* RuCoAl2 in P4/mmm: DFT-PBEsol cell volume per atom 12.4 Å^3/atom
* Ta2O5 in Pmm2, biaxially strained by -1% in the (001) plane: DFT-r2SCAN cell volume per atom 12.3 Å^3/atom; vs experiment: unstrained Ta2O5 (Pmmm): volume = 12.73 Å³/atom (diffraction)
* MoPt in P-6m2: WC cell volume per atom 15.1 Å^3/atom
* FeTi2Te3Se in Cm: DFT-PBEsol cell volume per atom 20.8 Å^3/atom
* HfSiC2 in Pmm2: DFT-PBEsol cell volume per atom 12.3 Å^3/atom
* BaSrTi2O6 in I4mm: PET-OMAD-S+D3(BJ) (machine-learned potential) cell volume per atom 11.9 Å^3/atom
* tetradymite-type Sb2SeTe2: PBE+D3(BJ) cell volume per atom 29.7 Å^3/atom; vs experiment: volume = 30.32 Å³/atom (302 K, diffraction)
* ordered Sn0.5Si0.5O2 in Cmmm, external pressure of 6 GPa: DFT-r2SCAN cell volume per atom 9.7 Å^3/atom
* SrPbRu2O6 in I-42m, biaxially strained by -0.5% in the (110) plane: MACE-MPA-0 (machine-learned potential) cell volume per atom 12.7 Å^3/atom
* CaIn2 in P63/mmc, biaxially strained by -2.4% in the (0001) plane: DFT-PBEsol cell volume per atom 25.1 Å^3/atom
* LaYO3 in P3m1: SevenNet-l3i5 (machine-learned potential) cell volume per atom 15.3 Å^3/atom
* VNbCN in P3m1: DFT-r2SCAN cell volume per atom 9.9 Å^3/atom
* Ga5AlAs5Bi in P3m1: DFT-PBEsol cell volume per atom 24.1 Å^3/atom
* Fe3NiB4 in Cm, -1% uniaxial strain along [100]: MACE-MPA-0 (machine-learned potential) cell volume per atom 7.8 Å^3/atom
* CoBiTe in P2/m, +2.4% uniaxial strain along [100]: DFT-PBE cell volume per atom 22.9 Å^3/atom
* NaYF4 in R-3m, at 5 GPa: DFT (LDA) cell volume per atom 12.0 Å^3/atom
* SiO2 in Ima2: rigid-ion Morse (force field) (remark: doubtful) cell volume per atom 19.0 Å^3/atom; vs experiment: SiO2 (P3121): volume = 12.58 Å³/atom (diffraction)
* VWCN in Pmm2: DFT-PBEsol cell volume per atom 9.4 Å^3/atom
* TaRuRhCo in Pmmm: DFT-PBEsol cell volume per atom 13.4 Å^3/atom
* Al4PAsSb2 in P3m1: DFT-PBEsol cell volume per atom 25.3 Å^3/atom
* TiWO5 in Pmn21, biaxially strained by +1.2% in the (001) plane: DFT-r2SCAN cell volume per atom 13.4 Å^3/atom
* pyrolusite (MnO2), biaxially strained by +1.2% in the (001) plane: DFT-PBEsol cell volume per atom 9.1 Å^3/atom; vs experiment: unstrained MnO2 (P42/mnm): volume = 9.21 Å³/atom (diffraction)
* SnO2 in P42/nmc: DFT-PBEsol cell volume per atom 11.4 Å^3/atom; vs experiment: SnO2 (P42/mnm): volume = 11.91 Å³/atom (diffraction)
* ordered In0.5Al1.5O3 in C2/m: DFT-PBEsol (remark: doubtful) cell volume per atom 10.8 Å^3/atom